Calculations on TaPt3 (P21/m) with r2SCAN0 yield a unit-cell edge length a of 4.871 angstrom, a b-axis lattice constant of 5.525 angstrom, a unit cell dimension c of 9.268 angstrom and an angle between the a and c axes of 100.77 degrees.
Calculations on Ru$_2$Ge$_3$ (#116) with r2SCAN+rVV10 yield a unit-cell edge length a of 5.721 angstrom and a unit cell dimension c of 9.244 angstrom. In the lab, it shows a = 5.709 Å (tetragonal Ru2Si3 type, x-ray diffraction).
Calculations on Bi2ZnB2O7 (Pba2) with rVV10 yield a unit-cell edge length a of 10.951 angstrom, a b-axis lattice constant of 11.062 angstrom and a unit cell dimension c of 4.966 angstrom. Experiment gives Bi2ZnB2O7 (Pba2) a = 10.823, b = 11.016, c = 4.884 Å (293 K, diffraction, on the paper's own axes).
With vdW-DF-cx, we obtain for Mn$_2$ZnAs$_2$ (#164) a unit-cell edge length a of 3.879 angstrom and a unit cell dimension c of 6.574 angstrom. As measured, Mn2ZnAs2 (P-3m1) has a = 4.099, c = 6.572 Å (diffraction).
With r2SCAN+D3, we obtain for lacunar spinel GaMo$_4$S$_8$ (#216) a unit-cell edge length a of 9.731 angstrom. In the lab, it shows a = 9.73 Å (single crystal, X-ray diffraction).
With PBE+D3, we obtain for K$_2$Si$_2$O$_5$ (#9) a unit-cell edge length a of 16.344 angstrom, a b-axis lattice constant of 11.305 angstrom, a unit cell dimension c of 9.954 angstrom and an angle between the a and c axes of 115.84 degrees.
With DFT (PBE), we obtain for Tl$_2$CeP$_2$S$_7$ (#14) a unit-cell edge length a of 9.842 angstrom, a b-axis lattice constant of 6.794 angstrom, a unit cell dimension c of 21.501 angstrom and an angle between the a and c axes of 110.18 degrees.
With LAK, we obtain for anti-CdCl2-type Y$_2$C a unit-cell edge length a of 3.655 angstrom and a unit cell dimension c of 18.435 angstrom. As measured, it has a = 3.625, c = 17.964 Å (diffraction).
Calculations on Pb$_5$Ge$_3$O$_{11}$ (#143) with optB88-vdW yield a unit-cell edge length a of 10.308 angstrom and a unit cell dimension c of 10.783 angstrom. Experimentally, it has a = 10.19, c = 10.624 Å (ferroelectric, trigonal P3).
Calculations on Ba$_2$HgS$_5$ (#62) with HSE06 hybrid DFT yield a unit-cell edge length a of 12.187 angstrom, a b-axis lattice constant of 8.759 angstrom and a unit cell dimension c of 8.458 angstrom. As measured, it has a = 12.19, b = 8.677, c = 8.371 Å (293 K, diffraction, on the paper's own axes).
Calculations on pyrochlore-type La$_2$Zr$_2$O$_7$ with HSEsol yield a unit-cell edge length a of 10.706 angstrom. As measured, it has a = 10.793 Å (298 K).
With HSE06 hybrid DFT, we obtain for hemimorphite (Zn$_4$Si$_2$O$_7$(OH)$_2$·H$_2$O) a unit-cell edge length a of 8.468 angstrom, a b-axis lattice constant of 10.744 angstrom and a unit cell dimension c of 5.125 angstrom. Measurements on Zn4Si2O7(OH)2·H2O (Imm2) find a = 8.388, b = 10.718, c = 5.131 Å (diffraction, on the paper's own axes).
Calculations on monoclinic B$_2$S$_3$ (#14) with rVV10 yield a unit-cell edge length a of 3.960 angstrom, a b-axis lattice constant of 10.765 angstrom, a unit cell dimension c of 18.624 angstrom and an angle between the a and c axes of 97.73 degrees.
Calculations on C15 ScAl$_2$ with revPBE yield a unit-cell edge length a of 7.633 angstrom. In experiments on it, a = 7.579 Å (MgCu2 type).
With r2SCAN0, we obtain for EuOs$_4$Sb$_{12}$ (#204) a unit-cell edge length a of 9.286 angstrom. In the lab, it shows a = 9.319 Å (filled skutterudite).
Calculations on NH$_4$Cl phase III with r2SCAN+D3 yield a unit-cell edge length a of 3.803 angstrom.